Computed values

| Formula | Symmetry | Case | Method | Remark | EA [eV] | experiment |
|---|---|---|---|---|---|---|
| chalcopyrite Ga<sub>2</sub>PAs | - | (110) facet, 17.7-Å-thick slab | PBE+D3 | - | 4.14 | - |
| β-gallium oxide | C2/m, #12 | (100) facet, 18.2-Å-thick slab | PBE0@PBE | - | 4.38 | electron affinity 4 eV (single crystal, (100) face, photoemission spectroscopy) |
| RbInBr<sub>4</sub> | P2<sub>1</sub>/c, #14 | (010) facet, 10.8-Å-thick slab | GGA-PBEsol | - | 4.46 | - |
| HfZrS<sub>2</sub>Se<sub>2</sub> | Cm, #8 | free-standing 2D crystal, 1 monolayer | r²SCAN | doubtful | 5.14 | - |